First-principles data

compound, space group, case, measured, theory, remark, result
Pb₂BiNbO₆, "P4/mmm, No. 123", -, -, LAK, doubtful: it includes the strain energy of another functional's geometry, formation energy -1.7 eV per atom
InGaAl₄N₆, "Cm, No. 8", -0.75% uniaxial strain along [010], -, SevenNet-l3i5 (machine-learned potential), -, volume 12 Å³ per atom
CsCl-type zirconium cobalt, -, -, "density 7.7 g/cm³, a = 3.194 Å (diffraction)", DFT-PBE, -, density 7.648 g/cm³; mean distance to the nearest neighbour 2.767 Å; lattice constant a 3.195 Å; mean distance from the Co site to its 8 nearest neighbours 2.767 Å
Fe₆ZnO₈, "Fm3̄m, No. 225", -, -, PBE+U, -, magnetic moment 1.5 μB per atom
In2Ga6Se5S3, P3m1, -0.8% uniaxial strain along [11-20], -, PBE+D3(BJ), -, electron effective mass 0.14 electron masses
Mn₂P₂S₃Se₃, "R3, No. 146", +2% biaxial strain in the (0001) plane, "unstrained MnPS1.5Se1.5 (alloy, layered rhombohedral, MnPSe3 type, R-3): ordered moment 4.37 μB (for Mn, 15 K, neutron magnetic PDF)", rev-vdW-DF2, -, "largest spin moment on one atom 4.175 μB; energy relative to the unstrained cell 6.123 meV/atom; mean in-plane stress, positive in tension 2.307 GPa"
Cs₂PbPBr, "Cmmm, No. 65", -, -, DFT (LDA), -, formation energy -0.8 eV per atom
AuLiAl₄, "Cccm, No. 66", -, -, PET-OMat-S (machine-learned potential), -, volume 17 Å³ per atom
AlSc₂Ga₃N₆, "P3m1, No. 156", -2% uniaxial strain along [0001], -, MACE-MPA-0 (machine-learned potential), -, volume 10 Å³ per atom
Sb2S3, -, "sheet, +2.4% biaxial strain in its plane", -, revPBE+D3(BJ), -, "energy relative to the unstrained cell 7.143 meV/atom; mean in-plane stress, positive in tension 1.304 N/m"
SiC3, Imm2, +2% uniaxial strain along [100], -, Tersoff (force field), doubtful: it relaxed to a cell whose proportions differ from the given one's by over 8%, "energy relative to the unstrained cell 43.29 meV/atom; uniaxial stress, positive in tension 54.46 GPa"
epsilon-iron monosilicide, -, -4.5% uniaxial strain along [111], "unstrained FeSi (P213): smallest direct gap 0.08 eV (single crystal, 4.2 K, infrared reflectivity and THz spectroscopy)", HSEsol, "doubtful: the step to a band edge, which was taken from another method's bands, may not hold here", computed smallest direct gap 1.255 eV
TiNb3Co4, P4/mmm, -1% biaxial strain in the (001) plane, -, DFT-PBE, -, lattice constant a 6.058 Å; lattice constant c 3.081 Å; density 8.260 g/cm³; mean distance to the nearest neighbour 2.612 Å; shortest distance from Nb to its first shell of neighbours 2.639 Å; longest distance from Nb to its first shell of neighbours 3.081 Å
SiGeO₄, "I4₁md, No. 109", -, -, PET-MAD-S 1.6 (machine-learned potential), -, lowest optical phonon at the zone centre (negative if imaginary) 201.2 cm⁻¹
rock-salt AgCl, Fm-3m, +1.12% shear strain between [110] and [001], -, RPBE+D3, -, energy relative to the unstrained cell 0.030 meV/atom; shear stress 0.037 GPa
Cs₂AgYF₆, "P4/mmm, No. 123", P4/mmm order with 33% unlike pairs, -, DFT (LDA), -, density 5.121 g/cm³; mean distance to the nearest neighbour 2.310 Å
LaTiPt₂, "Fm3̄m, No. 225", -, -, DFT-r2SCAN, not the ground state, lowest optical phonon at the zone centre (negative if imaginary) 32.89 cm⁻¹
Ru₃Pt, "Imm2, No. 44", -, -, DFT-PBE, -, density of states within about 0.2 eV of the Fermi level 1.051 states/eV per atom; mean Fermi velocity 4.003 10⁵ m/s
rock-salt TiN, Fm-3m, +3% biaxial strain in the (110) plane, "unstrained TiN (cubic, Fm-3m): density 5.44 g/cm³ (theoretical (X-ray) density)", DFT (LDA), -, density 5.413 g/cm³; mean distance to the nearest neighbour 2.102 Å; shortest distance from N to its first shell of neighbours 2.102 Å; longest distance from N to its first shell of neighbours 2.151 Å; strain normal to the (110) plane -1.770 %
cubic trisilicon tetranitride, -, -, -, vdW-DF2, -, energy relative to the P63/m structure 250.2 meV/atom
PbRu₂NbO₆, "P4/mmm, No. 123", -, -, DFT-r2SCAN, doubtful, magnetic moment 0.1 μB per atom
Pb₃HfZr₂O₉, "P4/mmm, No. 123", -, -, HSE06@PBE, -, computed band gap 3.4 eV
Pb₃SnS₄, "Cmmm, No. 65", -, -, DFT-PBEsol, -, shear modulus (Hill average) 32.46 GPa; Young's modulus (Hill average) 82.52 GPa; Poisson's ratio (Hill average) 0.271; longitudinal speed of sound in a polycrystal 3.800 km/s; transverse speed of sound in a polycrystal 2.129 km/s; elastic Debye temperature 240.7 K
ZrVS₄, "P3̄m1, No. 164", -, -, DFT-r2SCAN, doubtful: it includes the strain energy of another functional's geometry, formation energy -1.3 eV per atom